Computed values

GeSi$_{2}$N$_{4}$ (Imma), $\mathrm{V_{Ge}}$ (q = 0) center, 56-atom cell by r2SCAN (remark: doubtful) → calculated energy of the lowest unoccupied state relative to the highest occupied state 0.293 eV
Sn$_{3}$Se$_{5}$S (R3), 2D sheet, 1 layer by PET-OMAD-S+D3(BJ) (machine-learned potential) → formation energy from the elements -0.26 eV per atom
ordered Hf$_{0.75}$Ti$_{0.25}$N (Pm$\bar{3}$m), $\mathrm{V_{Ti}}$ (q = 0) center, 32-atom cell by r2SCAN → average displacement of first-nearest-neighbor atoms away from the defect site 0.102 angstrom, largest atomic shift in the host crystal 0.102 angstrom
In$_{2}$AuCu$_{2}$Ag$_{3}$ (Pmm2) by r2SCAN+rVV10 (remark: doubtful: it includes the strain energy of another functional's geometry) → formation energy from the elements 0.10 eV per atom
PtIrSi$_{2}$(010) surface (P2$_{1}$/m), 5.4 Å film by r2SCAN → WF 4.89 eV
FeRuCl$_{6}$ (R3) by rev-vdW-DF2 → V/N 21.7 A^3/atom
InAgSTe (R3m) by PBEsol → average DOS within approximately ±0.2 eV of the Fermi level 0.376 states/eV per atom, Fermi-surface average of v$_{F}$ 5.312 10⁵ m/s
rhombohedral TiAlO3 (R-3, no. 148), substitutional lead on the titanium site, 1/8 substitution by HSE03 → net spin magnetization integrated over the cell 6 Bohr magnetons, maximum spin magnetic moment on a single atom 0.650 Bohr magnetons
ZnPS$_{3}$ (C2/m), 2D sheet, 1 layer by PBE+D3(BJ) → electron effective mass 0.26 m₀
Al$_{2}$Ga$_{2}$InAs$_{5}$(010) surface (Cm), 6.2 Å film by PBE+D3(BJ) → E$_{vac}$ − E$_{CBM}$ 4.71 eV
cubic ZnSe(110) surface, 15.9 Å film by LDA → ionization potential 5.84 eV; vs measured: ionisation energy 6.82 eV ((110) face)
Ni$_{3}$CoRh (Imm2) by PBEsol → formation energy from the elements 0.04 eV per atom
zinc-blende BP(110) surface (F$\bar{4}$3m), 6.4 Å film by rSCAN (remark: doubtful: it includes the strain energy of another functional's geometry) → surface energy σ 2.08 J/m²
W$_{3}$Ta$_{2}$HfC$_{6}$ (Pm) by PET-OMat-S (machine-learned potential) → polycrystalline shear modulus in the Voigt-Reuss-Hill approximation 157.7 GPa, VRH Young's modulus 405.1 GPa, frequency of the highest optical mode at Γ in the computed cell 676.7 cm^-1
ZnCd$_{4}$S$_{3}$Se$_{2}$ (Cm) by TASK → calculated energy band gap 2.18 eV
L12 Cu$_{3}$Pt by PET-MAD-S 1.6 (machine-learned potential) → V/N 12.5 A^3/atom